First-principles data

| Crystal | Space group | Case | Theory | Result | lab value |
|---|---|---|---|---|---|
| Pb$_{4}$S$_{3}$Se | Amm2 | - | LMBJ | electron effective mass 0.28 electron masses | - |
| CH$_{3}$Cl$_{3}$Sn | Pnma | +2.4% shear strain between [001] and [010] | PBEsol+D3(BJ) | electron effective mass 0.79 electron masses | - |
| VNaCs$_{2}$I$_{6}$ | P-3m1 | - | r2SCAN+SOC | magnetic moment 0.20 μB per atom | - |
| MnRb$_{2}$I$_{6}$ | Fm-3m | - | r²SCAN | density 4.507 g/cm³; mean distance to the nearest neighbour 3.010 Å; lattice constant a 11.33 Å; mean distance from the Rb site to its 12 nearest neighbours 4.008 Å | - |
| Co$_{3}$Mn | P6$_{3}$/mmc | - | r2SCAN-L | density of states within about 0.2 eV of the Fermi level 1.240 states/eV per atom; spin polarisation near the Fermi level 62.79 %; largest spin moment on one atom 1.741 μB | Co0.75Mn0.25 (alloy, Fm-3m): ordered moment = 0.6 μB (for Co, average moment) |
| Sn$_{2}$WO$_{6}$ | P4$_{2}$/mnm | - | PET-OMat-S (machine-learned potential) | volume 12.5 Å³ per atom | - |
| Sb$_{2}$Te$_{3}$ (diantimony tritelluride) | Fdd2 | - | GGA-PBEsol | formation energy -0.04 eV per atom | Sb2Te3 (rhombohedral, R-3m): formation enthalpy = -56.5 kJ/mol (298 K) |
| CdLaPO | R-3m | - | r²SCAN | formation energy -2.02 eV per atom | - |